formula & symmetry & system & functional & remark & result & experiment \\
\hline
BaSrCaMg & Pmm2 & 3 + 3 superlattice & PBEsol & - & mean separation ⟨d⟩ between strontium and its 13 closest neighbors 4.029 Å & - \\
Ta3W3Au2 & R-3 & 2 + 2 superlattice & PBEsol & - & Debye temperature (elastic) 297.0 K & - \\
tetragonal AuC₄CuRb₂ & P4/mmm, no. 123 & 1 + 1 superlattice & r2SCAN+D3(BJ) & doubtful: it includes the strain energy of another functional's geometry & formation energy 0.20 eV per atom & - \\
monoclinic Ba₂MoO₈W & P2/c, no. 13 & 2 + 2 superlattice & rSCAN & - & effective mass of electrons 2.47 m_e & - \\
tetragonal CdNiPtTi & I4̄m2, no. 119 & - & MACE-MPA-0 (machine-learned potential) & - & formation energy -0.44 eV per atom & - \\
MoWPt4Pd4 & P2/m & 1 + 1 superlattice & TPSS & - & density of states N(E) averaged over approximately E_F ± 0.4 eV 0.784 states/eV per atom & - \\
trigonal BaNi₂S₆Sr & P3̄m1, no. 164 & 2 + 2 superlattice & LDA & doubtful: the average over energy may be far from the value at the Fermi level itself, and can even change the other way & density of states N(E) averaged over approximately E_F ± 0.4 eV 0.534 states/eV per atom & - \\
hexagonal CCr₂N & P6̄m2, no. 187 & 1 + 1 superlattice & PBEsol & - & spectral reflectance at 589 nm 65.75 %; refractive index at 589 nm 3.530; refractive index at 193 nm 2.266; k at 193 nm 2.520 & - \\
monoclinic Pb₃SSeSn₃Te₄ & Pm, no. 6 & 1 + 1 superlattice & PET-OMat-S (machine-learned potential) & - & Hill-averaged shear modulus G_H 15.41 GPa; Hill-averaged Young's modulus 39.76 GPa; Γ-point frequency of the computational cell's topmost phonon branch 166.9 cm-1; ν_VRH 0.290; polycrystalline longitudinal elastic wave velocity v_l 2.763 km/s; v_t (polycrystal) 1.503 km/s & - \\
monoclinic AgCa₂O₃ & C2/m, no. 12 & - & r²SCAN & - & mean separation ⟨d⟩ between silver and its 4 closest neighbors 2.244 Å & - \\
hexagonal CCuNSe & P6₃mc, no. 186 & - & r2SCAN-L & - & hole eff. mass (directional harmonic avg.) 0.614 m_e & - \\
Ni3Pd3Sn2 & P21/m & 2 + 2 superlattice & MACE-MPA-0 (machine-learned potential) & - & Hill-averaged shear modulus G_H 32.53 GPa; Hill-averaged Young's modulus 90.76 GPa; ν_VRH 0.395; polycrystalline longitudinal elastic wave velocity v_l 4.279 km/s; v_t (polycrystal) 1.781 km/s; Debye temperature (elastic) 244.1 K & - \\
Heusler Co₂GaMn & Fm3̄m, no. 225 & - & PET-OMat-S (machine-learned potential) & - & formation energy -0.25 eV per atom & formation enthalpy = -120 kJ/mol (powder, 298 K, high-temperature direct synthesis calorimetry) \\
rock salt scandium mononitride & Fm3̄m, no. 225 & - & MS-B86bl & - & formation energy -1.85 eV per atom & formation enthalpy = -313.8 kJ/mol (298.15 K) \\
monoclinic Br₄Cl₂Cs₂GeSn & Cm, no. 8 & 2 + 2 superlattice & PBEsol & doubtful: differences from other cells or methods may come from unequal k-meshes, smearings or other settings & formation energy -1.34 eV per atom & - \\
rhombohedral As₂Au₃CsK₂ & R3̄m, no. 166 & - & PET-OMAD-S+D3(BJ) (machine-learned potential) & - & formation energy -0.44 eV per atom & - \\
tetragonal Ga₂YZn₂ & P4/nmm, no. 129 & - & r²SCAN & - & volume per atom 17.9 Å^3/atom & - \\
orthorhombic Cd₂N₃Ta & Cmc2₁, no. 36 & - & r²SCAN & - & effective mass of electrons 0.55 m_e & - \\
Ti2ZnCdMg4 & P4/mmm & 1 + 1 superlattice & TASK & not the ground state & magnetization M 0.51 μB/atom & - \\
tetragonal Co₆NiPt & P4/mmm, no. 123 & 2 + 2 superlattice & r²SCAN & - & magnetization M 1.56 μB/atom & - \\
trigonal Ag₂AsCaPSr & P3m1, no. 156 & 1 + 1 superlattice & HSE06 & - & hole eff. mass (directional harmonic avg.) 0.095 m_e & - \\
monoclinic SSeZr₄ & C2/m, no. 12 & - & SevenNet-0 (machine-learned potential) & - & formation energy -0.96 eV per atom & - \\
rhombohedral Cu₂Pt₃ & R3̄m, no. 166 & - & EAM (force field) & - & compression modulus 183 GPa & - \\
LiCuAl2Se2S2 & C2 & 1 + 1 superlattice & PBEsol & - & volume per atom 20.4 Å^3/atom & - \\
Rb2SrCaAsP & Pm & 2 + 2 superlattice & PET-OMat-S (machine-learned potential) & - & volume per atom 37.0 Å^3/atom & - \\
ZrMnGeC & P-6m2 & - & r²SCAN & - & density of states N(E) averaged over approximately E_F ± 0.4 eV 0.427 states/eV per atom; spin polarization near the Fermi level -15.53 %; largest atomic spin magnetic moment 3.149 μ_B & - \\
orthorhombic Al₄CuIr & Pmmn, no. 59 & 2 + 2 superlattice & r²SCAN & - & density 6.162 g/cm3; avg. NN distance r_NN 2.506 Å; a 4.083 Å; unit-cell parameter b 5.823 Å; c-axis lattice parameter 8.244 Å; mean separation ⟨d⟩ between iridium and its 8 closest neighbors 2.518 Å & - \\
rock-salt ZrN & Fm-3m & - & HSE06 & - & volume per atom 11.9 Å^3/atom & volume = 11.99 Å³/atom (diffraction) \\
trigonal CrMoP₂ & P3̄m1, no. 164 & 1 + 1 superlattice & MACE-MPA-0 (machine-learned potential) & - & Debye temperature (elastic) 624.7 K & - \\
tetragonal Fe₂NiPt₃ & P4/mmm, no. 123 & - & PET-OMat-S (machine-learned potential) & - & formation energy -0.20 eV per atom & - \\
Ag2AsPSe2 & P21/m & 1 + 1 superlattice & r²SCAN & - & density 5.519 g/cm3; avg. NN distance r_NN 2.367 Å; a 6.076 Å; unit-cell parameter b 3.805 Å; c-axis lattice parameter 12.49 Å; β (conventional cell) 91.71 deg & - \\
NaLaNiCuAs2 & P-6m2 & 2 + 2 superlattice & SevenNet-l3i5 (machine-learned potential) & - & volume per atom 20.4 Å^3/atom & - \\